Cd3Sc3P3SeS2 (Cm) / PET-OMat-S (machine-learned potential) / compression modulus: 56 GPa
Rb2CdZnAs2 (P-6m2) / PET-MAD-S 1.6+D3(BJ) (machine-learned potential) / compression modulus: 31 GPa
RhPtAl2 (Pmmm) / DFT-PBEsol / compression modulus: 208 GPa
strontium molybdate (Cmcm) / DFT-PBEsol / compression modulus: 47 GPa [expt.: SrMoO4 (scheelite, I41/a): bulk modulus = 71 GPa (powder, 300 K, high-pressure x-ray diffraction)]
Cs2AuI (P4/mmm) / SevenNet-l3i5 (machine-learned potential) / compression modulus: 12 GPa
NbWIrO9 (P3m1) / PET-OMat-S (machine-learned potential) / compression modulus: 197 GPa
Hg2Mg2Se3Te (P-4m2) / DFT (LDA) / compression modulus: 50 GPa
BaSrAsSbO6 (Cm) / DFT-PBEsol / compression modulus: 121 GPa
LaPrSc2Pt4Zn2 (C222) / PET-OMat-S (machine-learned potential) / compression modulus: 99 GPa
Cs2AuBr (R-3m) / SevenNet-0 (machine-learned potential) / compression modulus: 9 GPa
Sn4O2F2IBr (Cmm2) / DFT-PBEsol / compression modulus: 40 GPa
ZrIrCuAl (F-43m) / DFT-r2SCAN / compression modulus: 179 GPa
CrPt5 (P4/mmm) / DFT-PBEsol / compression modulus: 286 GPa
LiInP (P-3m1) / DFT-PBEsol / compression modulus: 51 GPa
MoNi3 (Pm-3n) / MACE-MPA-0 (machine-learned potential) / compression modulus: 249 GPa
YBiO4 (P2/c) / PET-OMat-S+D3(BJ) (machine-learned potential) / compression modulus: 118 GPa
WRuIr2 (P4/mmm) / PET-OMat-S (machine-learned potential) / compression modulus: 326 GPa
LaPt3Ga4 (P4/mmm) / DFT-PBEsol / compression modulus: 130 GPa
lithium thioindate (P-4m2) / PET-MAD-S 1.6+D3(BJ) (machine-learned potential) / compression modulus: 45 GPa
BeCuAgSiS4 (I-4) / MACE-MPA-0 (machine-learned potential) / compression modulus: 73 GPa
Sc2TiAlC (P4/mmm) / DFT-PBEsol / compression modulus: 122 GPa
Zr2Sn (I4/mcm) / HISS / compression modulus: 119 GPa
Hf2S (P63/mmc) / DFT-PBEsol / compression modulus: 145 GPa
B2Ga2Al3P7 (R3m) / DFT-PBEsol / compression modulus: 97 GPa
Hg2Cd4SeTe5 (P3m1) / PET-MAD-S 1.6 (machine-learned potential) / compression modulus: 40 GPa
BaCaPd (P21/m) / PET-OMat-S (machine-learned potential) / compression modulus: 19 GPa
Cd6SSeTe4 (P3m1) / PET-MAD-S 1.6 (machine-learned potential) / compression modulus: 41 GPa
Ta4NbMo (Amm2) / MACE-MPA-0 (machine-learned potential) / compression modulus: 209 GPa
PoSe2 (C2/m) / vdW-DF / compression modulus: 18 GPa
Na4Zr2Se3S3 (Cm) / PET-OMat-S+D3(BJ) (machine-learned potential) / compression modulus: 40 GPa
cubic perovskite cesium magnesium chloride (Pm-3m) / B3PW91 / compression modulus: 32 GPa
ordered In0.8Ga0.2Sb (Imm2) / PET-OMAD-S+D3(BJ) (machine-learned potential) / compression modulus: 48 GPa